DFT results

BiTaTe4 (#31), (001) biaxial strain, ε = -1.6% / PBE+D3(BJ) / volume 29.9 Å³/atom
ordered ZnS0.5Se0.5 (#8) / Stillinger-Weber (force field) / volume 21.4 Å³/atom
TiMoS4 (#187) / PBE+D3(BJ) / volume 17.7 Å³/atom
SiO2 (P1), -2% biaxial strain in the (001) plane / DFT-PBEsol / volume 16.9 Å³/atom; vs experiment: unstrained SiO2 (P1): volume = 14.74 Å³/atom (diffraction)
CdSnP2 (R3m) / DFT-PBEsol / volume 25.3 Å³/atom
cubic PbTiO3 / PBEsol+U / volume 12.3 Å³/atom; vs experiment: PbTiO3 (P4mm): volume = 12.67 Å³/atom (158 K, diffraction)
ThCr2Si2-type SrPd2Sb2 / DFT-PBE / volume 24.3 Å³/atom
NiP2 (#58) / revPBE / volume 14.3 Å³/atom; vs experiment: NiP2 (C2/c): volume = 14.59 Å³/atom (diffraction)
ordered Sn0.3Si0.7 (#119) / DFT-PBEsol / volume 23.8 Å³/atom
Cd2PH (#187), P = 6 GPa / AM05 / volume 18.9 Å³/atom
LuOs2Si2 (#139), (100) biaxial strain, ε = -1.5% / DFT-PBEsol / volume 15.8 Å³/atom
PtPdNi2Ge4 (#6), (001) biaxial strain, ε = -1.2% / MACE-MPA-0 (machine-learned potential) / volume 15.0 Å³/atom
Ba2AlTaSe6 (#123), P = 3 GPa / SevenNet-0 (machine-learned potential) / volume 25.9 Å³/atom
NbN (I41md) / DFT-r2SCAN / volume 10.9 Å³/atom; vs experiment: NbN (Fm-3m): volume = 10.47 Å³/atom (diffraction)
In2NP (R3m) / DFT-PBE / volume 21.0 Å³/atom
CoBi2GeO6 (R3), -1.5% biaxial strain in the (0001) plane / PET-OMat-S (machine-learned potential) / volume 12.4 Å³/atom
ordered K0.6Na0.4Cl (#71), -0.5% [010] uniaxial strain / DFT-PBE / volume 28.8 Å³/atom
SnCl4 (P2/c) / PET-MAD-S 1.6+D3(BJ) (machine-learned potential) / volume 26.6 Å³/atom
ordered W0.25Mo0.75S2 (#6) / rev-vdW-DF2 / volume 18.2 Å³/atom
BaSrTi2O6 (#123), -1.5% [001] uniaxial strain / DFT-PBE / volume 12.5 Å³/atom
ordered GaTe0.25Se0.75 (#156) / DFT (LDA) / volume 25.2 Å³/atom
SrAg2ZrSn2 (#160) / AM05 / volume 25.3 Å³/atom
GaBAs2 (#156) / DFT-PBE / volume 18.6 Å³/atom
Ca2ZrRuO6 (#87), P = 1.5 GPa / DFT-PBEsol / volume 12.0 Å³/atom